First-principles data

When Chevrel-type LuMo6S8 is calculated with vdW-DF2 (remark: doubtful), the density of states within about 0.4 eV of the Fermi level is 0.297 states/eV per atom.

When Hg3S2Se in I-4m2, No. 119 (constrained to the Cd3S2Se lattice) is calculated with PET-MAD-S 1.6 (machine-learned potential), the elastic constant C44 is 16.53 GPa, the Poisson's ratio (Hill average) is 0.418, the longitudinal speed of sound in a polycrystal is 3.072 km/s, the transverse speed of sound in a polycrystal is 1.153 km/s and the elastic Debye temperature is 130.8 K.

We ran r2SCAN on CdZn2Sb2 in P-3m1 and found that its density is 6.696 g/cm³, its mean distance to the nearest neighbour is 2.796 Å, its lattice constant a is 4.325 Å, its lattice constant c is 7.450 Å and its mean distance from the Cd site to its 6 nearest neighbours is 3.080 Å.

When Ti2V2Si3Ge in Pm, No. 6 is calculated with r2SCAN, the formation energy is -0.53 eV per atom.

We ran GFN1-xTB (tight binding) on C3GeSi6 in R3m, No. 160 and found that its volume is 15.5 Å³ per atom.

Measurements on MoWSe4 (alloy, P63/mmc) find a smallest direct gap of 1.56 eV (optical absorption at room temperature). When MoWSe4 in P-6m2 is calculated with r2SCAN, the computed smallest direct gap is 1.431 eV.

We ran revPBE on a 2D sheet of Al2SeS (in-plane εxx = εyy = +1%) and found that its computed band gap is 2.02 eV.

We ran PET-OMat-S (machine-learned potential) on Sc3SnN in Pm-3m, No. 221 and found that its volume is 17.8 Å³ per atom.